When vacancy-ordered double perovskite Cs2TeCl6 (Fm-3m) is calculated with GW (G0W0 from PBEsol), the computed smallest direct gap is 4.414 eV.
When In4Ga2P3As3 (Cm) is calculated with r2SCAN+D3(BJ), the computed smallest direct gap is 0.634 eV.
We ran HSE06 hybrid DFT on InN and found that its computed smallest direct gap is 0.547 eV. In the lab, InN (P63mc) shows a band gap of 0.7 eV (approximate).
When CdSnSi2O6 (C2/c) (biaxial ε∥ = +1.2%, (001) plane) is calculated with HSE06@PBE, the computed smallest direct gap is 4.080 eV.
When Pb2HfTiO6 (Pmm2) (+1.6% biaxial strain in the (001) plane) is calculated with GGA-PBEsol, the computed smallest direct gap is 2.368 eV.
When In2Al3As5 (C2) (biaxial ε∥ = -1.5%, (001) plane) is calculated with PBE0@PBE, the computed smallest direct gap is 2.436 eV.
We ran HSEsol on InNbO4 (Cmmm) and found that its computed smallest direct gap is 3.499 eV.
We ran HSE06@PBE on AlB3N3As (Imm2) (using the AlB3N3P cell parameters) and found that its computed smallest direct gap is 2.942 eV.
We ran LAK on Al4Se3S (P3m1) and found that its computed smallest direct gap is 3.066 eV.
When Al3PAsSb (Cm) (biaxial ε∥ = +3%, (001) plane) is calculated with GW (G0W0 from PBE), the computed smallest direct gap is 1.643 eV.
When a free-standing 2D crystal of MoTe2 is calculated with HSE06@PBE, the computed smallest direct gap is 1.696 eV.
When In2Te5 (I4/m) is calculated with PBE+D3(BJ), the computed smallest direct gap is 0.974 eV.
When zincblende GaN is calculated with GW (G0W0 from PBE), the computed smallest direct gap is 2.769 eV. In experiments on it, the band gap is 3.3 eV (zincblende, 0 K, direct).
When KLi2BN2 (I4/mmm) (+1.5% (110) biaxial strain, out-of-plane dimension fixed) is calculated with r2SCAN meta-GGA, the computed smallest direct gap is 4.556 eV.
When CdI2-type MgCl2 (+1.5% (0001) biaxial strain, out-of-plane dimension fixed) is calculated with GW (G0W0 from PBE), the computed smallest direct gap is 7.946 eV. Experimentally, unstrained MgCl2 (R-3m) has a band gap of 9.2 eV.
When CdZnCl4 (C2/m) (biaxial ε∥ = +1.2%, (100) plane) is calculated with HSE06@PBE, the computed smallest direct gap is 5.023 eV.
We ran WC on cubic perovskite BaZrO3 and found that its computed smallest direct gap is 3.336 eV. When it is measured, the smallest direct gap is 5.3 eV (cubic perovskite, Gamma-Gamma).
We ran PBE0 on CdSn2O5 (Cmcm) (biaxial ε∥ = -3%, (001) plane) and found that its computed smallest direct gap is 3.041 eV.
We ran HSE06@PBE on Ga3AlO6 (R3) (-1.5% biaxial strain in the (0001) plane) and found that its computed smallest direct gap is 5.013 eV. In experiments on Al0.5Ga1.5O3 (alloy, monoclinic beta, C2/m), the band gap is 5.15 eV (film, XPS energy loss onset).
We ran optB88-vdW on In2GaYN4 (Pm) (6 GPa) and found that its computed smallest direct gap is 0.841 eV.
We ran HSE06@PBE on SnGeSSe (Pm) and found that its computed smallest direct gap is 1.386 eV.
When SrC2N2S2 (C2/c) is calculated with GLLB-SC, the computed smallest direct gap is 6.173 eV.
When WZ InP is calculated with HSE06 hybrid DFT, the computed smallest direct gap is 1.112 eV. When InP (P63mc) is measured, the band gap is 1.42 eV (nanostructure, 300 K, photoluminescence).
We ran PBE0@PBE on a free-standing 2D crystal of SnGeHf2O6 (+1.5% equibiaxial in-plane strain) and found that its computed smallest direct gap is 5.388 eV.
We ran HSE06@PBE on MgCd2HgTe4 (Pm) (-0.75% uniaxial strain along [010]) and found that its computed smallest direct gap is 1.411 eV.
We ran r2SCAN+D3(BJ) on CsAgF2 (R-3m) and found that its computed smallest direct gap is 2.495 eV.
We ran HSE06@PBE on W3MoO12 (P4mm) and found that its computed smallest direct gap is 1.815 eV.
When CdZnO2 (P3m1) is calculated with HSE06+D3(BJ), the computed smallest direct gap is 1.177 eV.
We ran HSEsol on Mg2GeSiN4 (Pc) and found that its computed smallest direct gap is 5.062 eV.
When LaAgOS (P3m1) (biaxial ε∥ = +0.8%, (0001) plane) is calculated with RPBE, the computed smallest direct gap is 0.399 eV.
We ran HSEsol on BTiN2Cl (I-4m2) (using the BZrN2Cl cell parameters) and found that its computed smallest direct gap is 2.037 eV.
We ran HSE03 on LaAlO3 (R-3) and found that its computed smallest direct gap is 5.629 eV. In experiments on LaAlO3 (R-3c), the band gap is 5.6 eV (single crystal, optical measurement).